According to GGA-PBEsol, zinc-blende CdSe (F-43m) (-2.4% uniaxial strain along [001]) has a crystallographic density Dx of 5.654 g/cc, a nearest-neighbor distance averaged over all atoms of 2.634 angstrom, a minimum first-shell distance around Se of 2.634 angstrom, a distance from selenium to the furthest atom in its first coordination sphere of 2.634 angstrom and a mean transverse strain ε_trans of 0.998 %. When unstrained CdSe (sphalerite, F-43m) is measured, the density is 5.674 g/cm³. According to GGA-PBEsol, B2 PdCu (Pm-3m) (+2.4% biaxial strain in the (001) plane) has a crystallographic density Dx of 10.76 g/cc, a nearest-neighbor distance averaged over all atoms of 2.575 angstrom, a minimum first-shell distance around Cu of 2.575 angstrom, a distance from copper to the furthest atom in its first coordination sphere of 2.575 angstrom and an out-of-plane strain ε⊥ for the (001) orientation of -3.744 %. According to GGA-PBEsol, PbMgSe2 (R-3m) has a crystallographic density Dx of 6.642 g/cc, a nearest-neighbor distance averaged over all atoms of 2.837 angstrom, a unit-cell edge length a of 4.074 angstrom, a lattice parameter c of 20.32 angstrom and an average distance from the Mg site to its 6 nearest neighbors of 2.770 angstrom. According to GGA-PBEsol, Os₂Al₃ intermetallic (#139) has a crystallographic density Dx of 11.25 g/cc, a nearest-neighbor distance averaged over all atoms of 2.559 angstrom, a unit-cell edge length a of 3.100 angstrom, a lattice parameter c of 14.17 angstrom and an average distance from the Os site to its 14 nearest neighbors of 2.785 angstrom. As measured, Os2Al3 (I4/mmm) has a = 3.106, c = 14.184 Å. At the GGA-PBEsol level, the thallium bismuth selenide TlBiSe₂ (#166) shows a crystallographic density Dx of 8.238 g/cc, a nearest-neighbor distance averaged over all atoms of 3.011 angstrom, a unit-cell edge length a of 4.240 angstrom, a lattice parameter c of 22.19 angstrom and an average distance from the Se site to its 6 nearest neighbors of 3.072 angstrom. Measurements on TlBiSe2 (R-3m) find a = 4.25, c = 22.3 Å (x-ray diffraction). According to GGA-PBEsol, TaW2 (I4/mmm) has a crystallographic density Dx of 18.68 g/cc, a nearest-neighbor distance averaged over all atoms of 2.744 angstrom, a unit-cell edge length a of 3.186 angstrom, a lattice parameter c of 9.608 angstrom and an average distance from the Ta site to its 8 nearest neighbors of 2.784 angstrom. According to GGA-PBEsol, Pb3CdTe4 (R-3m) has a crystallographic density Dx of 8.148 g/cc, a nearest-neighbor distance averaged over all atoms of 3.142 angstrom, a unit-cell edge length a of 4.483 angstrom, a lattice parameter c of 43.72 angstrom and an average distance from the Te site to its 6 nearest neighbors of 3.167 angstrom. At the GGA-PBEsol level, TaCo₂Al intermetallic (#123) shows a crystallographic density Dx of 10.85 g/cc, a nearest-neighbor distance averaged over all atoms of 2.499 angstrom, a unit-cell edge length a of 2.774 angstrom, a lattice parameter c of 6.481 angstrom and an average distance from the Co site to its 14 nearest neighbors of 2.711 angstrom. According to GGA-PBEsol, NaCl-type CaSe (-1.2% equibiaxial strain in (001)) has a crystallographic density Dx of 4.005 g/cc, a nearest-neighbor distance averaged over all atoms of 2.896 angstrom, a minimum first-shell distance around Ca of 2.896 angstrom, a distance from calcium to the furthest atom in its first coordination sphere of 2.942 angstrom and an out-of-plane strain ε⊥ for the (001) orientation of 0.382 %. In the lab, unstrained CaSe (cubic, Fm-3m) shows a density of 3.8 g/cm³ (298 K). At the GGA-PBEsol level, Al3P2N (Imm2) shows a crystallographic density Dx of 2.639 g/cc, a nearest-neighbor distance averaged over all atoms of 2.066 angstrom, a unit-cell edge length a of 3.593 angstrom, a lattice constant b of 10.93 angstrom, a lattice parameter c of 5.029 angstrom and an average distance from the N site to its 4 nearest neighbors of 1.969 angstrom. According to GGA-PBEsol, the strontium lead telluride Sr₃PbTe₄ (#221) has a crystallographic density Dx of 5.713 g/cc, a nearest-neighbor distance averaged over all atoms of 3.290 angstrom, a unit-cell edge length a of 6.581 angstrom, a mean bond length at the Sr site for 6-fold coordination of 3.290 angstrom and a mean bond length at the Pb site for 6-fold coordination of 3.290 angstrom. At the GGA-PBEsol level, wurtzite MgS (#186) shows a crystallographic density Dx of 2.078 g/cc, a nearest-neighbor distance averaged over all atoms of 2.444 angstrom, a unit-cell edge length a of 4.026 angstrom, a lattice parameter c of 6.418 angstrom and an average distance from the S site to its 4 nearest neighbors of 2.446 angstrom. In the lab, MgS (cubic, Fm-3m) shows a density of 2.68 g/cm³ (298 K). According to GGA-PBEsol, TiSiC2 (P-4m2) has a crystallographic density Dx of 3.571 g/cc, a nearest-neighbor distance averaged over all atoms of 1.936 angstrom, a unit-cell edge length a of 3.177 angstrom, a lattice parameter c of 4.606 angstrom and an average distance from the Ti site to its 4 nearest neighbors of 2.018 angstrom. At the GGA-PBEsol level, zinc blende AlSb (uniaxial [110] strain of -1.5%) shows a crystallographic density Dx of 4.268 g/cc, a nearest-neighbor distance averaged over all atoms of 2.654 angstrom, a minimum first-shell distance around Al of 2.654 angstrom, a distance from aluminum to the furthest atom in its first coordination sphere of 2.664 angstrom and a mean transverse strain ε_trans of 0.387 %. Experimentally, unstrained AlSb (F-43m) has a density of 4218 kg/m³ (298 K). According to GGA-PBEsol, HfTaCN (#123) has a crystallographic density Dx of 14.31 g/cc, a nearest-neighbor distance averaged over all atoms of 2.231 angstrom, a unit-cell edge length a of 3.156 angstrom, a lattice parameter c of 4.491 angstrom and an average distance from the Ta site to its 6 nearest neighbors of 2.236 angstrom. At the GGA-PBEsol level, the yttrium indium nitride YInN₂ (#156) shows a crystallographic density Dx of 5.842 g/cc, a nearest-neighbor distance averaged over all atoms of 2.182 angstrom, a unit-cell edge length a of 3.708 angstrom, a lattice parameter c of 5.533 angstrom and an average distance from the In site to its 4 nearest neighbors of 2.194 angstrom. According to GGA-PBEsol, TiAl intermetallic (#129) ((4,4) superlattice) has a crystallographic density Dx of 3.802 g/cc, a nearest-neighbor distance averaged over all atoms of 2.815 angstrom, a unit-cell edge length a of 2.815 angstrom, a lattice parameter c of 16.51 angstrom, a mean bond length at the Al site for 12-fold coordination of 2.849 angstrom and a mean bond length at the Ti site for 12-fold coordination of 2.849 angstrom. As measured, TiAl (γ, L1_0, P4/mmm) has a density of 3.837 g/cm³. According to GGA-PBEsol, the lanthanum aluminum oxide LaAlO₃ (#187) has a crystallographic density Dx of 4.329 g/cc, a nearest-neighbor distance averaged over all atoms of 2.088 angstrom, a unit-cell edge length a of 5.774 angstrom, a lattice parameter c of 2.841 angstrom and an average distance from the Al site to its 6 nearest neighbors of 2.017 angstrom. Experiment gives LaAlO3 (rhombohedral perovskite, R-3c) a density of 6.51 g/cm³. At the r²SCAN level, the titanium tantalum vanadium carbide TiTa₂VC₄ (#123) shows a crystallographic density Dx of 10.14 g/cc, a nearest-neighbor distance averaged over all atoms of 2.180 angstrom, a unit-cell edge length a of 4.370 angstrom, a lattice parameter c of 4.360 angstrom and an average distance from the Ti site to its 6 nearest neighbors of 2.183 angstrom. At the GGA-PBEsol level, Ni3Si (Pm-3m) (-1.6% uniaxial strain along [110]) shows a crystallographic density Dx of 8.238 g/cc, a nearest-neighbor distance averaged over all atoms of 2.408 angstrom, a minimum first-shell distance around Si of 2.408 angstrom, a distance from silicon to the furthest atom in its first coordination sphere of 2.451 angstrom and a mean transverse strain ε_trans of 0.439 %. In the lab, unstrained Ni3Si (Pm-3m) shows a density of 7.91 g/cm³ (X-ray). At the r²SCAN level, ordered Zr₀.₅Ti₀.₅WN₂ (#119) shows a crystallographic density Dx of 11.21 g/cc, a nearest-neighbor distance averaged over all atoms of 2.149 angstrom, a unit-cell edge length a of 4.380 angstrom, a lattice parameter c of 8.693 angstrom and an average distance from the W site to its 6 nearest neighbors of 2.182 angstrom. At the GGA-PBEsol level, NaYS2 (R-3m) shows a crystallographic density Dx of 3.312 g/cc, a nearest-neighbor distance averaged over all atoms of 2.765 angstrom, a unit-cell edge length a of 3.934 angstrom, a lattice parameter c of 19.75 angstrom and an average distance from the Y site to its 6 nearest neighbors of 2.722 angstrom. In the lab, NaYS2 (R-3m) shows a = 3.968, c = 19.89 Å (α-NaFeO2 type, X-ray diffraction). At the GGA-PBEsol level, ordered Ga₀.₅Al₀.₅Sb (#115) shows a crystallographic density Dx of 4.874 g/cc, a nearest-neighbor distance averaged over all atoms of 2.657 angstrom, a unit-cell edge length a of 4.347 angstrom, a lattice parameter c of 6.134 angstrom and an average distance from the Sb site to its 4 nearest neighbors of 2.660 angstrom. According to GGA-PBEsol, the indium zinc antimonide InZnSb (#129) has a crystallographic density Dx of 6.959 g/cc, a nearest-neighbor distance averaged over all atoms of 2.925 angstrom, a unit-cell edge length a of 3.976 angstrom, a lattice parameter c of 9.116 angstrom and an average distance from the In site to its 9 nearest neighbors of 3.353 angstrom.